{"compound": "S4SnV", "space_group": "Pmn21, no. 31", "method": "r2SCAN+rVV10", "density of states within about 0.4 eV of the Fermi energy [states/eV per atom]": 0.327, "spin polarization around the Fermi energy [%]": 76.76, "largest atomic spin magnetic moment [μ_B]": 1.161}
{"compound": "IrSiTa", "space_group": "F-43m, no. 216", "system": "osmium atom occupying an iridium lattice site, sublattice concentration 1/16", "method": "DFT (PBEsol)", "calculated largest energy gap near the Fermi level [eV]": 0.566, "calculated highest occupied to lowest unoccupied eigenvalue gap [eV]": 0.000}
{"compound": "(11-20) Ni3Pt surface", "space_group": "R-3m, no. 166", "system": "3.9-Å-thick slab", "method": "BEEF-vdW", "remark": "doubtful: it includes the strain energy of another functional's geometry", "surface formation energy [J m⁻²]": 1.9}
{"compound": "NiTeS2", "space_group": "R-3m", "system": "(11-20) surface, 5.1 Å film", "method": "r2SCAN meta-GGA", "electron work function [eV]": 5.1}
{"compound": "Ga5InS2Se3Te", "space_group": "Cm, no. 8", "method": "PBEsol+D3(BJ)", "remark": "doubtful: it includes the strain energy of another functional's geometry", "formation energy referenced to the Cm phases of InGa5TeSe5 and InGa5TeS5 [meV atom⁻¹]": 1.268}
{"compound": "Co9LaMg2", "space_group": "C2/m, no. 12", "system": "neutral magnesium monovacancy, vs. pure elements, 36 atoms/cell", "method": "PET-OMat-S (machine-learned potential)", "energy of formation [eV]": 2.5}
{"compound": "LaScPd2Ga2", "space_group": "P-3m1", "system": "(10-10) surface, 3.8 Å film", "method": "vdW-DF", "remark": "doubtful: it includes the strain energy of another functional's geometry", "surface formation energy [J m⁻²]": 1.2}
{"compound": "C4Hf2TaV", "space_group": "R-3m, no. 166", "system": "titanium atom occupying a hafnium lattice site, sublattice concentration 1/8", "method": "PET-MAD-S 1.6 (machine-learned potential)", "ΔE_sub [eV]": 0.1}
{"compound": "L12 Co3V", "system": "niobium atom occupying a vanadium lattice site, sublattice concentration 1/8", "method": "mBEEF", "ΔE_sub [eV]": 0.2}
{"compound": "Fe3Co2Pd", "space_group": "P4/mmm", "method": "MACE-MPA-0 (machine-learned potential)", "compression modulus [GPa]": 180}
{"compound": "HgS2Se2Te4Zn7", "space_group": "P1, no. 1", "method": "OFR2", "calculated E_g [eV]": 0.8}
{"compound": "CGaTa2 MAX phase", "system": "zinc atom occupying a gallium lattice site, sublattice concentration 1/8", "method": "optB88-vdW", "remark": "doubtful: it includes the strain energy of another functional's geometry", "ΔE_sub [eV]": 0.3}
{"compound": "Na4NiPtSe4", "space_group": "Cm, no. 8", "method": "MACE-MPA-0 (machine-learned potential)", "compression modulus [GPa]": 34}
{"compound": "(010) Pt5Ta surface", "space_group": "Cmmm, no. 65", "system": "17.7-Å-thick slab", "method": "HSE06 hybrid DFT", "remark": "doubtful: it includes the strain energy of another functional's geometry", "surface formation energy [J m⁻²]": 1.6}
{"compound": "V4Cr3", "space_group": "Cm", "method": "r2SCAN meta-GGA", "minimum nearest-neighbour distance [Å]": 2.460}
{"compound": "wurtzite boron phosphide", "system": "neutral antisite phosphorus on the boron sublattice, 36-atom host supercell", "method": "DFT (PBEsol)", "calculated largest energy gap near the Fermi level [eV]": 0.584, "calculated highest occupied to lowest unoccupied eigenvalue gap [eV]": 0.000, "experimental value": "undoped BP (F-43m): band gap = 2.0 eV (298 K)"}
{"compound": "HfMoN3Zr", "space_group": "P-6m2, no. 187", "system": "tantalum atom occupying a zirconium lattice site (site 1 of 2), sublattice concentration 1/8", "method": "HSEsol", "density of states within about 0.4 eV of the Fermi energy [states/eV per atom]": 0.392}
{"compound": "AlGa3H4Na4P4", "space_group": "Cm, no. 8", "method": "PET-MAD-S 1.6+D3(BJ) (machine-learned potential)", "heat of formation [eV atom⁻¹]": -0.5}
{"compound": "AgI2Rb", "space_group": "I-4m2, no. 119", "method": "DFT (PBEsol)", "frequency of the lowest Γ-point optical mode (negative values denote imaginary frequencies) [cm⁻¹]": 36.40}
{"compound": "(11-20) Br6KNaTe surface", "space_group": "P312, no. 149", "system": "14.7-Å-thick slab", "method": "HSE06 hybrid DFT", "remark": "doubtful: it includes the strain energy of another functional's geometry", "surface formation energy [J m⁻²]": 0.2}
{"compound": "CaSnO3 (calcium stannate)", "space_group": "R-3, no. 148", "system": "lutetium atom occupying a calcium lattice site, 12.5% Lu-doped", "method": "r2SCAN meta-GGA", "calculated largest energy gap near the Fermi level [eV]": 3.510, "calculated highest occupied to lowest unoccupied eigenvalue gap [eV]": 0.000, "experimental value": "undoped CaSnO3 (R-3): band gap = 4.4 eV (powder, optical absorption)"}
{"compound": "C2Ge2Si3Sn", "space_group": "Fmm2, no. 42", "system": "neutral antisite germanium on the tin sublattice, vs. pure elements, 32 atoms/cell", "method": "rev-vdW-DF2", "remark": "doubtful: it includes the strain energy of another functional's geometry", "energy of formation [eV]": -0.6}
{"compound": "(10-10) AgCa2Mg3 surface", "space_group": "P63/mmc, no. 194", "system": "5.3-Å-thick slab", "method": "DFT-LDA", "remark": "doubtful", "density of states within about 0.2 eV of the Fermi energy [states/eV per atom]": 0.715}
{"compound": "PuBr3 (plutonium tribromide)", "space_group": "Cmcm, no. 63", "system": "two-dimensional (2D) nanosheet, 2-layer-thick film", "method": "r2SCAN+D3(BJ)", "calculated E_g [eV]": 0.4}
{"compound": "B1 magnesium oxide", "method": "HSE06 hybrid DFT", "calculated largest energy gap near the Fermi level [eV]": 6.542, "calculated highest occupied to lowest unoccupied eigenvalue gap [eV]": 6.542, "experimental value": "band gap = 7.8 eV"}
{"compound": "AgIn2MnSe4", "space_group": "I-42m, no. 121", "system": "neutral antisite silver on the indium sublattice, 32-atom host supercell", "method": "r2SCAN+rVV10", "density of states within about 0.4 eV of the Fermi energy [states/eV per atom]": 0.194, "spin polarization around the Fermi energy [%]": -25.41, "total spin moment m_s of the cell [μ_B]": 19.3, "largest atomic spin magnetic moment [μ_B]": 4.378}
{"compound": "(11-20) HfMoN4Ti2 surface", "space_group": "P-3m1, no. 164", "system": "4.4-Å-thick slab", "method": "r2SCAN meta-GGA", "electron work function [eV]": 3.5}
{"compound": "AlIn2PSb2", "space_group": "Cm, no. 8", "system": "neutral antisite phosphorus on the aluminum sublattice (next to 2 P and 2 Sb), 36-atom host supercell", "method": "DD-RSH-CAM", "calculated largest energy gap near the Fermi level [eV]": 0.778, "calculated highest occupied to lowest unoccupied eigenvalue gap [eV]": 0.778}
{"compound": "Pt3Si6Ti", "space_group": "P3m1, no. 156", "method": "DFT (PBEsol)", "density of states within about 0.4 eV of the Fermi energy [states/eV per atom]": 0.370}
{"compound": "(100) InSn2Y2 surface", "space_group": "P4/mbm, no. 127", "system": "11.6-Å-thick slab", "method": "DFT (PBEsol)", "remark": "doubtful", "density of states within about 0.2 eV of the Fermi energy [states/eV per atom]": 0.491}
{"compound": "(010) Ge3Mn2PdSc3 surface", "space_group": "Amm2, no. 38", "system": "11.3-Å-thick slab", "method": "DFT (PBEsol)", "remark": "not the ground state", "density of states within about 0.2 eV of the Fermi energy [states/eV per atom]": 0.835, "spin polarization around the Fermi energy [%]": -23.20, "largest atomic spin magnetic moment [μ_B]": 3.194}
{"compound": "Cd3Pb4S7", "space_group": "Cm, no. 8", "system": "neutral cadmium monovacancy (site 3 of 3), vs. pure elements, 42 atoms/cell", "method": "r2SCAN+rVV10", "remark": "doubtful: it includes the strain energy of another functional's geometry", "energy of formation [eV]": 2.8}